Simulation summary

Task: estimate the PBEsol result for TiTaC2 (#166) (ε_biax = +3% in the (0001) plane).
Answer: (0001) out-of-plane strain -1.798 %

Task: estimate the r²SCAN result for MnFePt6 (#225).
Answer: mean atomic volume 14.8 A^3/atom

Task: estimate the PBEsol result for NiPd (R-3m) (remark: doubtful).
Answer: spin polarization near the Fermi level -76.24 %

Task: estimate the PBE result for lead(II) titanate (#140).
Answer: direction-averaged optical dielectric constant 8.540 and orientationally averaged refractive index in the long-wavelength limit 2.922
When PbTiO3 (P4mm) is measured, the electronic permittivity is 7 (300 K) and the refractive index is 2.668 (ceramic, at 633 nm).

Task: estimate the PBE result for Hf2Zr3O10 (#166) (uniaxial strain ε = -2% along [0001]).
Answer: hole effective mass (harmonic mean over directions) 0.718 m_e, strain energy per atom 2.620 meV per atom and σ (uniaxial, tension positive) -3.669 GPa

Q: What does PBEsol give for Al8P3As5 (#160) (ε_biax = -1% in the (0001) plane)?
A: The conduction-band effective mass is 0.32 m_e.

Task: estimate the BLYP result for RhCuAl4 (#97) (uniaxial [001] strain of +2%, laterally clamped) (remark: doubtful: the k-mesh, or the interpolation on it, may be too coarse).
Answer: density of states N(E) averaged over approximately EF ± 0.2 eV 0.400 states/eV per atom

Task: estimate the PBE result for VInO3 (#161).
Answer: ΔEf -1.84 eV/atom

Task: estimate the r²SCAN result for WTa3Se5Te3 (#156).
Answer: density of states N(E) averaged over approximately EF ± 0.4 eV 0.553 states/eV per atom

Task: estimate the MACE-MPA-0 (machine-learned potential) result for CaAl2TiO6 (#123).
Answer: mean atomic volume 9.8 A^3/atom

Task: estimate the rSCAN result for SnMgS2 (#99).
Answer: conduction-band effective mass 0.28 m_e

Q: What does PET-OMAD-S (machine-learned potential) give for rock-salt LaN (Fm-3m)?
A: The B0 is 173 GPa.
In the lab, it shows a bulk modulus of 135.5 GPa (powder, high-pressure XRD).